compound & space group & case & observed & method & remark & result \\
\hline
tetragonal Ba$_2$Au$_5$Ga(100) surface & I4mm & 13.0 Å film & - & optB88-vdW & - & calculated VBM–CBM gap 0.00 eV \\
monoclinic Pt$_4$CuSn(100) surface & C2/m & 8.8 Å film & - & r2SCAN+D3(BJ) & - & average DOS within approximately ±0.2 eV of the Fermi level 0.646 states/eV per atom \\
BaCa2Au2 & I4/mmm & (100) surface, 4.8 Å film & - & DFT-r2SCAN & - & workfunction 2.30 eV \\
monoclinic Ag$_4$Cu$_5$ & Cm & Pd incorporated on the Cu sublattice (site 2 of 5), 1 in 20 & - & DFT-PBEsol & - & average DOS within approximately ±0.4 eV of the Fermi level 0.299 states/eV per atom \\
tetragonal Zr$_2$NbPt$_9$ & P4/mmm & - & - & DFT (LDA) & doubtful: the average over energy may be far from the value at the Fermi level itself, and can even change the other way & average DOS within approximately ±0.4 eV of the Fermi level 0.703 states/eV per atom \\
rhombohedral Sr$_2$TlSbO$_6$ & R$\bar{3}$ & neutral Sr monovacancy, 30-atom cell, from the pure elements & - & MACE-MPA-0 (machine-learned potential) & - & defect formation energy 8.19 eV \\
orthorhombic Ta$_3$Nb$_3$W$_4$Mo$_4$ & Cmmm & - & - & r2SCAN+SOC & - & average DOS within approximately ±0.4 eV of the Fermi level 0.614 states/eV per atom \\
tetragonal VZn$_8$ & I4/mmm & - & - & DFT-HSE06 & - & atomic volume 14.8 A^3/atom \\
rhombohedral Ta$_4$Nb$_2$VC$_7$ & R3m & - & - & DFT-PBEsol & - & elastic tensor component C$_{33}$ 566.1 GPa; elastic tensor component C$_{44}$ 261.7 GPa; Poisson's ratio from the Hill-averaged bulk and shear moduli 0.226 \\
Ge4SiC & I-4m2 & - & - & DFT-HSE06 & - & average DOS within approximately ±0.4 eV of the Fermi level 0.023 states/eV per atom \\
Zn3Se2Te & I-4m2 & - & - & DFT-HSE06 & - & calculated minimum direct band gap 1.984 eV \\
tetragonal PbGe$_3$Te$_{12}$ & I4/mmm & - & - & DFT-r2SCAN & doubtful: the cell and its end members may not have kept one structure & formation energy referenced to the P4/mmm phases of PbTe$_3$ and GeTe$_3$ 0.947 meV per atom \\
monoclinic K$_2$PbSn$_2$Se$_4$(010) surface & C2/m & 8.3 Å film & - & MS1 & - & calculated VBM–CBM gap 1.57 eV \\
hexagonal CoCuSn$_2$ & P$\bar{6}$m2 & - & - & HSE12s & - & average DOS within approximately ±0.2 eV of the Fermi level 0.439 states/eV per atom \\
monoclinic Cu$_2$InSe$_2$S(010) surface & Cc & 11.7 Å film & - & DFT-PBEsol & - & calculated VBM–CBM gap 0.00 eV \\
cubic Ni$_2$SiO$_4$ & Fd$\bar{3}$m & - & Ni2SiO4 (Pnma): ordered moment 2.03 μB (for Ni, 2 K, neutron powder diffraction) & DFT (LDA) & - & maximum site-projected spin moment 1.558 Bohr magnetons \\
monoclinic Ba$_6$Ni$_2$S$_3$O$_5$ & C2 & - & - & DFT-r2SCAN & - & maximum site-projected spin moment 1.306 Bohr magnetons \\
tetragonal FePd$_2$Au & P4/mmm & neutral O at an interstitial site, 32-atom cell & - & HISS & - & net spin magnetisation per cell 31.29 Bohr magnetons; maximum site-projected spin moment 3.525 Bohr magnetons \\
monoclinic HgAl$_2$Ga$_2$Sb$_4$Te & Pm & - & - & DFT-r2SCAN & - & atomic volume 30.3 A^3/atom \\
hexagonal Mg$_3$RhAl$_3$Si$_2$ & P$\bar{6}$2m & - & - & DFT-r2SCAN & - & atomic volume 16.9 A^3/atom \\
YNiB4 & I4/mmm & neutral Y vacancy (site 2 of 2), 24-atom cell, from the pure elements & - & DFT-PBEsol & - & defect formation energy 5.41 eV \\
Ta2NiS4 & P-3m1 & - & - & v2-sregTM & - & magnetic moment per atom 0.18 Bohr magnetons per atom \\
CrRh2 & Cmcm & (001) surface, 10.5 Å film & - & r2SCAN-L & - & average DOS within approximately ±0.2 eV of the Fermi level 1.260 states/eV per atom \\
HfAuAg & - & (110)-cut slab, about 8 Å thick, with Cu for the outermost Ag & - & DFT-HSE06 & - & average DOS within approximately ±0.2 eV of the Fermi level 0.396 states/eV per atom \\